We ran DFT (PBEsol) on Sc3CoAl3Ge2 (P-62m) (+0.5% biaxial strain in the (10-10) plane) and found that its cell volume per atom is 16.6 Å^3/atom.

When orthorhombic Pt4TaHf (Pmmm) is calculated with HSE06 hybrid DFT, the cell volume per atom is 16.6 Å^3/atom.

We ran r2SCAN meta-GGA on tetragonal AlTlF4 (P4/mmm) and found that its cell volume per atom is 14.0 Å^3/atom. Measurements on AlTlF4 (P4/mmm) find a volume of 14.36 Å³/atom (diffraction).

When trigonal GeTe2 (P3121) is calculated with r2SCAN meta-GGA, the cell volume per atom is 34.7 Å^3/atom.

When tetragonal CuFr5O2Te (P4/mmm) is calculated with DFT (PBEsol), the cell volume per atom is 38.3 Å^3/atom.

When trigonal SnHf2S2Se4 (P3m1) (-3% equibiaxial strain in (0001)) is calculated with rVV10, the cell volume per atom is 24.1 Å^3/atom.

We ran SevenNet-l3i5 (machine-learned potential) on cubic PbZr3Ba4O12 (Im-3m) (uniaxially strained by -1.6% along [111]) and found that its cell volume per atom is 15.5 Å^3/atom.

We ran PET-OMat-S (machine-learned potential) on tetragonal Cu5Co (P4/mmm) (uniaxially strained by +2.25% along [001]) and found that its cell volume per atom is 11.7 Å^3/atom.

When tetragonal AuPt5 (P4/mmm) is calculated with DFT-LDA, the cell volume per atom is 15.0 Å^3/atom.

We ran DFT (PBEsol) on orthorhombic ordered ZnTe0.2Se0.8 (Immm) and found that its cell volume per atom is 19.2 Å^3/atom.

When monoclinic Hg3SeTe2 (C2) is calculated with HSE06 hybrid DFT, the cell volume per atom is 32.4 Å^3/atom.

When rosiaite-type SrSb2O6 is calculated with PET-OMat-S+D3(BJ) (machine-learned potential), the cell volume per atom is 14.7 Å^3/atom. Experimentally, it has a volume of 14.35 Å³/atom (294 K, diffraction).

When Ta2VC3 (P4/nmm) is calculated with BEEF-vdW, the cell volume per atom is 10.6 Å^3/atom.

We ran DFT-LDA on tetragonal WMgO4 (I41/a) and found that its cell volume per atom is 10.3 Å^3/atom. When WMgO4 (P2/c) is measured, the volume is 11.00 Å³/atom (diffraction).

We ran PET-OMat-S (machine-learned potential) on TaAu (P4/mmm) and found that its cell volume per atom is 17.6 Å^3/atom.

We ran PET-OMAD-S (machine-learned potential) on monoclinic Fe3YLa2Si6 (C2/m) and found that its cell volume per atom is 17.0 Å^3/atom.

We ran HSE06 hybrid DFT on La3YAg4Te8 (P1) and found that its cell volume per atom is 32.4 Å^3/atom.

When tetragonal Co2IrNb (P4/mmm) (-0.8% equibiaxial strain in (110)) is calculated with DFT (PBEsol), the cell volume per atom is 12.5 Å^3/atom.

We ran PET-MAD-S 1.6 (machine-learned potential) on Ba2Zn4Al2SiGe (Amm2) and found that its cell volume per atom is 21.6 Å^3/atom.

When tetragonal Ge2Si (I41/amd) (+1% equibiaxial strain in (110)) is calculated with DFT (PBEsol), the cell volume per atom is 22.0 Å^3/atom.

We ran mBEEF on HgIn2TeSe3 (Cm) and found that its cell volume per atom is 31.9 Å^3/atom.

We ran r²SCAN+D3(BJ)-ATM+SOC on triclinic InScRb2I4Br2 (P-1) and found that its cell volume per atom is 41.1 Å^3/atom.

We ran HSE06 hybrid DFT on orthorhombic ordered Cs0.5Rb1.5CuO2 (Amm2) and found that its cell volume per atom is 24.2 Å^3/atom.

We ran r²SCAN+D3(BJ) on monoclinic N (C2/c) (under 8 GPa) and found that its cell volume per atom is 12.6 Å^3/atom.

When orthorhombic WNb3Ta2 (Cmmm) is calculated with HSE06 hybrid DFT, the cell volume per atom is 17.5 Å^3/atom.

When monoclinic BiTaO5 (C2/c) is calculated with r²SCAN+D3(BJ), the cell volume per atom is 16.7 Å^3/atom.

We ran r2SCAN meta-GGA on orthorhombic Sn2GePb5 (Cmm2) and found that its cell volume per atom is 37.7 Å^3/atom.

When MnP-type NiGe is calculated with HSE06 hybrid DFT, the cell volume per atom is 13.2 Å^3/atom. Experimentally, NiGe (Pnma) has a volume of 13.40 Å³/atom (diffraction).

We ran r²SCAN+rVV10 on monoclinic SnW2S5Te (Cm) and found that its cell volume per atom is 21.7 Å^3/atom.

We ran r²SCAN+rVV10 on tetragonal Ti2Ge (I4/mcm) and found that its cell volume per atom is 16.0 Å^3/atom.

We ran PET-OMAD-S (machine-learned potential) on tetragonal TaSi2 (P4/nmm) and found that its cell volume per atom is 15.2 Å^3/atom. Experimentally, TaSi2 (P6422) has a volume of 14.47 Å³/atom (diffraction).

We ran r2SCAN meta-GGA on Y3SbBi2 (P-3m1) and found that its cell volume per atom is 31.0 Å^3/atom.